Simulation summary

Compound, Space group, Case, Theory, Volume [Å³ per atom], measured
Sc6FeAl2, P-62m, -, MACE-MPA-0 (machine-learned potential), 20.6, -
MnIr2Ga4, R-3m, -, HSE12s, 15.4, -
B4N3P, Amm2, -, DFT (LDA), 7.1, -
FeV2InN, P4/mmm, -, AM05, 12.2, -
Ir5Al, P4/mmm, -, DFT-PBEsol, 14.4, -
MnReB8, P2/m, -, HSEsol, 7.6, -
W6PtRh, P4/mmm, -, DFT-PBEsol, 15.3, -
Ag6TaNbS8, P-4m2, -, DFT-r2SCAN, 27.8, -
Ta2TiMoSi4, Pmm2, -0.5% uniaxial strain along [010], DFT (LDA), 14.8, -
RuTiTaO6, P42nm, -1.5% biaxial strain in the (001) plane, DFT-r2SCAN, 10.9, -
WSe2, P-6m2, -3% biaxial strain in the (0001) plane, r2SCAN+rVV10, 20.3, unstrained WSe2 (P63/mmc): volume 20.15 Å³/atom (diffraction)
BC2V6, R-3, +0.5% biaxial strain in the (0001) plane, SevenNet-0 (machine-learned potential), 11.2, -
Ru2CuAl6, C2/c, -, DFT-r2SCAN, 16.4, -
BaPbMo2O8, I-4, -, MACE-MPA-0 (machine-learned potential), 16.6, -
Tl2YBiS4, P2/m, P2/m order with 46% unlike pairs, DFT-PBEsol, 25.7, -
Zr5Ru4In, P4/mmm, -2.4% uniaxial deformation along [100], DFT-r2SCAN, 18.2, -
ScTi2VO6, R3, "R3 ordering, 62% unlike pairs", PET-OMat-S (machine-learned potential), 11.1, -
TiW3S4Se4, P3m1, -, GFN1-xTB (tight binding), 17.8, -
ScCr2Ge2, I4/mmm, -1% (001) biaxial strain, DFT-r2SCAN, 16.6, -
Ca2CoAlO6, C2/m, -, SevenNet-0 (machine-learned potential), 10.6, -
Nb4Pt3Rh, Pmmm, -, DFT-PBEsol, 15.7, -
Ga3NAs2, I-4m2, -, DFT-PBEsol, 18.3, -
CdLa2MnO6, R3, "R3 ordering, 57% unlike pairs", MACE-MPA-0 (machine-learned potential), 13.9, -
Nb16CuPt, Cmmm, +2.4% biaxial strain in the (010) plane, DFT-HSE06, 17.6, -